## orthorhombic Zr3Cu4Ge4 (zirconium copper germanide) (space group #71)
DFT (r2SCAN) results
mean net atomic charge of Zr from Bader analysis: 1.52 e
mean net atomic charge of Cu from Bader analysis: -0.26 e
mean net atomic charge of Ge from Bader analysis: -0.88 e

## rhombohedral FrPd2S3 (francium palladium sulfide) (space group #166)
r2SCAN+rVV10 results
me* (DOS): 1.3 m₀
conduction band effective density of states Nc at 300 K: 3.7e+19 cm^-3
energy offset of the second conduction band from the first: 0.58 eV
hole effective mass: 3.5 m₀
valence-band density-of-states effective mass: 12 m₀
hole effective density of states (Nv) at 300 K: 1e+21 cm^-3

## NbSiAs (space group P4/nmm)
DFT (r2SCAN) results
N(EF): 0.18 per eV per atom

## Ag3GaAl3 (space group P63/m)
DFT (r2SCAN) results
CIE 1976 lightness: 91
a* value: 0.00
CIELAB yellow-blue coordinate b*: 1
chroma (C*ab): 1

## tetragonal BaIr2P2 (barium iridium phosphide) (space group #139)
DFT (r2SCAN) results
remark: metallic, and in good metals electrons carry most of the heat
electronic thermal conductivity from the Wiedemann–Franz law at 300 K: 20 W m⁻¹ K⁻¹
Pugh's ratio B/G: 1.95
P-wave velocity VP: 4.37 km s⁻¹
transverse sound velocity: 2.41 km s⁻¹
average speed of sound: 2.69 km s⁻¹
TD: 295 K
κph,min: 0.69 W m⁻¹ K⁻¹
experiment: Debye temperature 292 K (ThCr2Si2-type tetragonal, ceramic, calorimetric, low-temperature specific heat)

## ScZrGe (space group I4/mmm)
DFT (r2SCAN) results
Vzz(Sc): -3.66 ×10²¹ V/m²
ηQ(Sc): 0.37
Sc quadrupolar coupling constant CQ (absolute value): 19.5 MHz
highest ν_NQR(Sc): 4.12 MHz
Vzz(Zr): -6.58 ×10²¹ V/m²
ηQ(Zr): 0.00

## AgTa4Se6S2 (space group C2/m)
r2SCAN+rVV10 results
CIE 1976 lightness: 62
a* value: -3
CIELAB yellow-blue coordinate b*: -2
chroma (C*ab): 4

## cubic intermetallic ThNiSn (space group #216)
DFT (r2SCAN) results
calculated band gap: 0.5 eV